Calculated properties

crystal  symmetry  theory  result  experimental value
triclinic LaCd2SbO6  P-1  r2SCAN  electron DOS mass 0.30 mₑ; effective electron mass mn* in the direction of lowest mass 0.30 mₑ; electron effective mass in the heaviest direction 0.32 mₑ; CB to CB+1 separation ΔE at the CBM k-point 2.72 eV; hole density-of-states effective mass 2.17 mₑ; mh* along the lightest direction 1.03 mₑ  -
tetragonal MgZnGe2As4  I-4  r2SCAN+rVV10  electron DOS mass 0.08 mₑ; effective electron mass mn* in the direction of lowest mass 0.09 mₑ; electron effective mass in the heaviest direction 0.09 mₑ; CB to CB+1 separation ΔE at the CBM k-point 0.68 eV; hole density-of-states effective mass 0.41 mₑ; mh* along the lightest direction 0.27 mₑ  -
orthorhombic CsKAsP2  Fmmm  r2SCAN  electron DOS mass 1.658 mₑ; effective electron mass mn* in the direction of lowest mass 0.36 mₑ; electron effective mass in the heaviest direction 6.85 mₑ; CB to CB+1 separation ΔE at the CBM k-point 0.78 eV; hole density-of-states effective mass 0.743 mₑ; mh* along the lightest direction 0.505 mₑ  -
orthorhombic CsGeIBr2  Cmcm  r2SCAN+rVV10  electron DOS mass 0.39 mₑ; effective electron mass mn* in the direction of lowest mass 0.05 mₑ; electron effective mass in the heaviest direction 1.29 mₑ; CB to CB+1 separation ΔE at the CBM k-point 0.42 eV; hole density-of-states effective mass 0.12 mₑ; mh* along the lightest direction 0.06 mₑ  -
Rb2ZrBr6  Fm-3m  r2SCAN+rVV10  electron DOS mass 8.44 mₑ; effective electron mass mn* in the direction of lowest mass 1.81 mₑ; electron effective mass in the heaviest direction 1.81 mₑ; CB to CB+1 separation ΔE at the CBM k-point 0.55 eV; hole density-of-states effective mass 5.91 mₑ; mh* along the lightest direction 1.48 mₑ  -
PbS  C2/m  r2SCAN  electron DOS mass 0.76 mₑ; effective electron mass mn* in the direction of lowest mass 0.30 mₑ; electron effective mass in the heaviest direction 0.46 mₑ; CB to CB+1 separation ΔE at the CBM k-point 0.26 eV; hole density-of-states effective mass 0.73 mₑ; mh* along the lightest direction 0.25 mₑ  PbS (halite, Fm-3m): electron mass = 0.16 m_e, hole mass = 0.1 m_e (density-of-states)
trigonal silver monobromide  P-3m1  r2SCAN  electron DOS mass 0.30 mₑ; effective electron mass mn* in the direction of lowest mass 0.25 mₑ; electron effective mass in the heaviest direction 0.35 mₑ; CB to CB+1 separation ΔE at the CBM k-point 2.96 eV; hole density-of-states effective mass 4.84 mₑ; mh* along the lightest direction 1.31 mₑ  AgBr (Fm-3m): hole mass = 1.11 m_e (weighted average); AgBr (phase not stated): electron mass = 0.288 m_e (4.2 K)
orthorhombic GaTeCl  Pnnm  r2SCAN  electron DOS mass 1.73 mₑ; effective electron mass mn* in the direction of lowest mass 0.22 mₑ; electron effective mass in the heaviest direction 4.24 mₑ; CB to CB+1 separation ΔE at the CBM k-point 0.12 eV; hole density-of-states effective mass 0.70 mₑ; mh* along the lightest direction 0.22 mₑ  -
orthorhombic stannous iodide  Pmmn  r2SCAN  electron DOS mass 1.55 mₑ; effective electron mass mn* in the direction of lowest mass 0.08 mₑ; electron effective mass in the heaviest direction 6.07 mₑ; CB to CB+1 separation ΔE at the CBM k-point 0.00 eV; hole density-of-states effective mass 1.39 mₑ; mh* along the lightest direction 0.23 mₑ  -
monoclinic Bi(OH)S  P21  r2SCAN+D4  electron DOS mass 0.36 mₑ; minimum CB to CB+1 separation ΔE_min around the CBM 1.42 eV; effective electron mass mn* in the direction of lowest mass 0.20 mₑ; electron effective mass in the heaviest direction 0.57 mₑ; CB to CB+1 separation ΔE at the CBM k-point 1.67 eV; hole density-of-states effective mass 0.91 mₑ  -
rhombohedral Ac2CCl2  R-3m  r2SCAN+rVV10  electron DOS mass 2.10 mₑ; effective electron mass mn* in the direction of lowest mass 0.47 mₑ; electron effective mass in the heaviest direction 4.59 mₑ; CB to CB+1 separation ΔE at the CBM k-point 2.77 eV; hole density-of-states effective mass 6.57 mₑ; mh* along the lightest direction 1.42 mₑ  -
trigonal Pb4Se3Cl2  P-3m1  r2SCAN+rVV10  electron DOS mass 0.37 mₑ; effective electron mass mn* in the direction of lowest mass 0.19 mₑ; electron effective mass in the heaviest direction 2.42 mₑ; CB to CB+1 separation ΔE at the CBM k-point 0.90 eV; hole density-of-states effective mass 0.65 mₑ; mh* along the lightest direction 0.38 mₑ  -
CuFeS2  I-42d  r2SCAN+rVV10  electron DOS mass 1.80 mₑ; effective electron mass mn* in the direction of lowest mass 1.27 mₑ; electron effective mass in the heaviest direction 1.78 mₑ; CB to CB+1 separation ΔE at the CBM k-point 0.28 eV; hole density-of-states effective mass 1.85 mₑ; mh* along the lightest direction 0.79 mₑ  -
orthorhombic KTlCu2O2  Imm2  r2SCAN  electron DOS mass 1.31 mₑ; effective electron mass mn* in the direction of lowest mass 0.28 mₑ; electron effective mass in the heaviest direction 1.449 mₑ; CB to CB+1 separation ΔE at the CBM k-point 0.83 eV; hole density-of-states effective mass 2.38 mₑ; mh* along the lightest direction 1.037 mₑ  -
hexagonal gallium monoselenide  P-6m2  r2SCAN+rVV10  electron DOS mass 0.29 mₑ; effective electron mass mn* in the direction of lowest mass 0.24 mₑ; electron effective mass in the heaviest direction 0.31 mₑ; CB to CB+1 separation ΔE at the CBM k-point 0.85 eV; hole density-of-states effective mass 0.73 mₑ; mh* along the lightest direction 0.15 mₑ  hole mass = 1.1 m_e (epsilon (AB stacking), in the basal plane, 85 K, ARPES); GaSe (phase not stated): electron mass = 0.5 m_e (in the basal plane, indirect-gap conduction band minimum)
cubic Sr2SnSiO6  Fm-3m  r2SCAN  electron DOS mass 0.29 mₑ; effective electron mass mn* in the direction of lowest mass 0.30 mₑ; electron effective mass in the heaviest direction 0.30 mₑ; CB to CB+1 separation ΔE at the CBM k-point 3.32 eV; hole density-of-states effective mass 4.80 mₑ; mh* along the lightest direction 1.73 mₑ  -
orthorhombic potassium metazirconate  Cmcm  r2SCAN  electron DOS mass 0.54 mₑ; effective electron mass mn* in the direction of lowest mass 0.53 mₑ; electron effective mass in the heaviest direction 0.55 mₑ; CB to CB+1 separation ΔE at the CBM k-point 1.04 eV; hole density-of-states effective mass 3.71 mₑ; mh* along the lightest direction 1.30 mₑ  -
monoclinic Na5TaO5  C2/c  r2SCAN  electron DOS mass 0.54 mₑ; effective electron mass mn* in the direction of lowest mass 0.50 mₑ; electron effective mass in the heaviest direction 0.58 mₑ; CB to CB+1 separation ΔE at the CBM k-point 1.06 eV; hole density-of-states effective mass 10.53 mₑ; mh* along the lightest direction 4.73 mₑ  -
monoclinic Al2Te5  C2/m  r2SCAN  electron DOS mass 0.60 mₑ; effective electron mass mn* in the direction of lowest mass 0.32 mₑ; electron effective mass in the heaviest direction 1.94 mₑ; CB to CB+1 separation ΔE at the CBM k-point 0.56 eV; hole density-of-states effective mass 1.41 mₑ; mh* along the lightest direction 0.24 mₑ  -
AgMgInBr6  P312  r2SCAN  electron DOS mass 0.46 mₑ; effective electron mass mn* in the direction of lowest mass 0.46 mₑ; electron effective mass in the heaviest direction 0.51 mₑ; CB to CB+1 separation ΔE at the CBM k-point 2.19 eV; r2SCAN DOS effective mass of holes 8.61 mₑ; mh* along the lightest direction 1.47 mₑ  -
cubic NaSbSe2  Fd-3m  r2SCAN  electron DOS mass 1.24 mₑ; effective electron mass mn* in the direction of lowest mass 0.28 mₑ; electron effective mass in the heaviest direction 0.28 mₑ; CB to CB+1 separation ΔE at the CBM k-point 0.90 eV; hole density-of-states effective mass 9.28 mₑ; mh* along the lightest direction 1.17 mₑ  -
rhombohedral NaNbN2  R-3m  r2SCAN+rVV10  electron DOS mass 1.57 mₑ; effective electron mass mn* in the direction of lowest mass 0.56 mₑ; electron effective mass in the heaviest direction 1.10 mₑ; CB to CB+1 separation ΔE at the CBM k-point 2.33 eV; hole density-of-states effective mass 1.39 mₑ; mh* along the lightest direction 0.27 mₑ  -
Pb2GaNbO6  R3m  r2SCAN  electron DOS mass 3.22 mₑ; effective electron mass mn* in the direction of lowest mass 1.43 mₑ; electron effective mass in the heaviest direction 1.52 mₑ; CB to CB+1 separation ΔE at the CBM k-point 0.00 eV; hole density-of-states effective mass 1.47 mₑ; mh* along the lightest direction 0.88 mₑ  -
orthorhombic CsRbAsP2  Fmmm  r2SCAN  electron DOS mass 1.876 mₑ; effective electron mass mn* in the direction of lowest mass 0.46 mₑ; electron effective mass in the heaviest direction 4.36 mₑ; CB to CB+1 separation ΔE at the CBM k-point 0.64 eV; hole density-of-states effective mass 0.845 mₑ; mh* along the lightest direction 0.529 mₑ  -
monoclinic Sr2ZnTeO6  C2/m  r2SCAN  electron DOS mass 0.36 mₑ; effective electron mass mn* in the direction of lowest mass 0.33 mₑ; electron effective mass in the heaviest direction 0.39 mₑ; CB to CB+1 separation ΔE at the CBM k-point 4.03 eV; hole density-of-states effective mass 4.97 mₑ; mh* along the lightest direction 1.15 mₑ  -
rhombohedral Li3GeSb3Te7  R3  r2SCAN+rVV10  electron DOS mass 1.53 mₑ; effective electron mass mn* in the direction of lowest mass 0.13 mₑ; electron effective mass in the heaviest direction 0.24 mₑ; CB to CB+1 separation ΔE at the CBM k-point 0.38 eV; hole density-of-states effective mass 0.96 mₑ; mh* along the lightest direction 0.25 mₑ  -
CdCl2-type cadmium dibromide  R-3m  r2SCAN+rVV10  electron DOS mass 0.287 mₑ; effective electron mass mn* in the direction of lowest mass 0.287 mₑ; electron effective mass in the heaviest direction 0.306 mₑ; CB to CB+1 separation ΔE at the CBM k-point 2.51 eV; hole density-of-states effective mass 8.81 mₑ; mh* along the lightest direction 0.867 mₑ  -
monoclinic WS4  Cm  r2SCAN+D4  electron DOS mass 1.67 mₑ; minimum CB to CB+1 separation ΔE_min around the CBM 0.01 eV; effective electron mass mn* in the direction of lowest mass 0.32 mₑ; electron effective mass in the heaviest direction 4.48 mₑ; CB to CB+1 separation ΔE at the CBM k-point 0.01 eV; hole density-of-states effective mass 1.63 mₑ  -
monoclinic Sr3O2I2  C2/m  r2SCAN+rVV10  electron DOS mass 0.56 mₑ; effective electron mass mn* in the direction of lowest mass 0.50 mₑ; electron effective mass in the heaviest direction 0.87 mₑ; CB to CB+1 separation ΔE at the CBM k-point 0.95 eV; hole density-of-states effective mass 12.75 mₑ; mh* along the lightest direction 3.18 mₑ  -
rhombohedral thorium nitride iodide  R-3m  r2SCAN+rVV10  electron DOS mass 0.64 mₑ; effective electron mass mn* in the direction of lowest mass 0.68 mₑ; electron effective mass in the heaviest direction 0.68 mₑ; CB to CB+1 separation ΔE at the CBM k-point 1.20 eV; hole density-of-states effective mass 3.02 mₑ; mh* along the lightest direction 0.68 mₑ  -
cubic GeIBr  F-43m  r2SCAN+rVV10  electron DOS mass 1.98 mₑ; effective electron mass mn* in the direction of lowest mass 0.49 mₑ; electron effective mass in the heaviest direction 0.493 mₑ; CB to CB+1 separation ΔE at the CBM k-point 0.60 eV; hole density-of-states effective mass 8.712 mₑ; mh* along the lightest direction 2.127 mₑ  -
Re3Se4Cl  P-1  r2SCAN+rVV10  electron DOS mass 1.94 mₑ; effective electron mass mn* in the direction of lowest mass 1.17 mₑ; electron effective mass in the heaviest direction 5.66 mₑ; CB to CB+1 separation ΔE at the CBM k-point 0.60 eV; hole density-of-states effective mass 1.28 mₑ; mh* along the lightest direction 0.59 mₑ  -